{"compound": "Li3Zr3PdPt2Ga3", "space_group": "Imm2", "method": "DFT (r2SCAN)", "Γ-point frequency of the computational cell's topmost phonon branch [cm-1]": 403.0, "formation energy referenced to the F-43m phases of LiZrPtGa and LiZrPdGa [meV per atom]": 0.455}
{"compound": "RbLi2ScAs2", "space_group": "P-3m1", "method": "AM05", "electron effective mass [m0]": 0.59}
{"compound": "Cu3Ge (copper germanide)", "space_group": "Pm-3m", "method": "PET-MAD-S 1.6 (machine-learned potential)", "cell volume per atom [Å³ per atom]": 12.4}
{"compound": "RbKMgGeO4", "space_group": "I-4", "method": "DFT (r2SCAN)", "total (electronic + ionic) dielectric constant": 10.3}
{"compound": "YScNb2O8", "space_group": "P2", "method": "hybrid DFT (HSE06)", "E_f [eV/atom]": -3.25}
{"compound": "Na2ZnSnSTe3", "space_group": "Cm", "method": "DFT (PBEsol)", "DOS within ~0.2 eV of E_F [states/eV per atom]": 0.085}
{"compound": "MgCaPt2Al2", "space_group": "P-3m1", "method": "DFT (r2SCAN)", "cell volume per atom [Å³ per atom]": 19.0}
{"compound": "HgZn2S2Te", "space_group": "P3m1", "method": "DFT (r2SCAN)", "cell volume per atom [Å³ per atom]": 24.6}
{"compound": "zincblende gallium arsenide", "method": "AM05", "cell volume per atom [Å³ per atom]": 23.2, "measured": "volume = 22.59 Å³/atom (diffraction)"}
{"compound": "In3As2N", "space_group": "I-4m2", "method": "PET-OMAD-S (machine-learned potential)", "elastic stiffness coefficient c44 [GPa]": 35.25, "VRH Poisson's ratio": 0.323, "calculated Vickers hardness (empirical relation) [GPa]": 4.314, "longitudinal sound velocity v_l (polycrystalline) [km s⁻¹]": 4.259, "speed of sound (shear waves, polycrystal) [km s⁻¹]": 2.177, "elastic Debye temperature θ_D [K]": 254.1}
{"compound": "In2GaAsPSb", "space_group": "Cm", "system": "+1.12% shear strain between [100] and [010]", "method": "PET-MAD-S 1.6 (machine-learned potential)", "remark": "without LO-TO splitting", "maximum zone-center phonon frequency (no LO-TO splitting) [cm-1]": 335}
{"compound": "LiAlO2", "space_group": "I-42d", "method": "DD-RSH-CAM", "calculated minimum direct band gap [eV]": 9.709}